Computed values

formula  symmetry  case  functional  remark  high-frequency dielectric constant ε_∞  experiment
rock-salt BaSe  -  on the r2SCAN+rVV10 structure  r2SCAN+rVV10 with independent particles and HSE06's gap  -  4.78  electronic permittivity = 4.97 (rock-salt)
hexagonal Ba3MgSb2O9  No. 194  on the r2SCAN+rVV10 structure  DFT (r2SCAN)  -  3.70  -
Li2TiGeO5  P4/nmm  on the r2SCAN structure  r2SCAN with independent particles and G0W0's gap  -  3.16  -
orthorhombic BaSm2CuO5  No. 62  on the r2SCAN+rVV10 structure  hybrid DFT (HSE06)  on the structure from r²SCAN+rVV10  4.33  -
orthorhombic PbHfO3  No. 55  -  revPBE+D3  -  6.07  -
T′-phase Nd2CuO4  -  -  PBE0  -  4.67  -
1:2 ordered perovskite Ba3MgNb2O9  -  -  BLYP  -  4.70  -
rock-salt NaF  -  -  RPBE  -  1.82  electronic permittivity = 1.74
wolframite-type MgMoO4  -  -  DFT-PBEsol  -  4.87  -
monoclinic Ca4PrO(BO3)3  No. 8  -  DFT-PBEsol  -  3.29  -
gahnite (ZnAl2O4)  -  -  B3LYP  -  3.13  -
trigonal (NH4)6Sb4(SO4)3F12  No. 143  -  RPBE  it relaxed far from the starting structure  2.32  -
pyromorphite (Pb5(PO4)3Cl)  -  -  DFT-PBE  -  4.28  -
B2 CsI  -  on the r2SCAN+D4 structure  DFT (r2SCAN)  -  3.13  electronic permittivity = 3 (table mostly at 300 K)
MgFe2O4  Imma  on the r2SCAN+rVV10 structure  hybrid DFT (HSE06)  on the structure from r²SCAN+rVV10  4.69  -
monoclinic Ca4GdO(BO3)3  No. 8  -  revPBE  -  3.19  -
cubic perovskite LiBaF3  -  on the r2SCAN+rVV10 structure  DFT (r2SCAN)  -  2.52  -
columbite CoNb2O6  -  -  PBE+U  -  5.75  -
rutile ZnF2  -  -  r2SCAN0  -  2.24  -
rhombohedral KIO3  No. 160  -  RPBE  it relaxed far from the starting structure  2.78  -
euclase (BeAlSiO4(OH))  -  -  PBE+D3  -  2.88  -
zinc-blende AgI  -  -  BLYP  -  4.90  electronic permittivity = 4.9 (zincblende)
powellite (CaMoO4)  -  -  B3LYP  -  3.46  -
cubic BAs  -  -  r2SCAN+D3  -  9.27  -
zinc-blende GaP  F-43m  on the r2SCAN structure  DFT-PBEsol  on the structure from r²SCAN  10.7  electronic permittivity = 9.11 (300 K)
Y-211 (BaY2CuO5)  -  on the r2SCAN structure  hybrid DFT (HSE06)  on the structure from r²SCAN  4.18  -
monoclinic GaTe  No. 12  -  PBE+D3  -  11.3  electronic permittivity = 6.2
trigonal Se  P3221  -  B3LYP  it relaxed far from the starting structure  4.18  electronic permittivity = 13.3 (along c, 298 K, crystalline)
cubic SrTiO3  -  -  HSE06+D3  -  5.05  electronic permittivity = 5.8 (powder, infrared reflectivity fit)
seligmannite (PbCuAsS3)  -  -  r2SCANh  -  7.65  -
alpha-LiZnPO4  -  -  HSEsol  -  2.49  -
tetragonal BaO2  -  -  hybrid DFT (HSE06)  -  3.21  -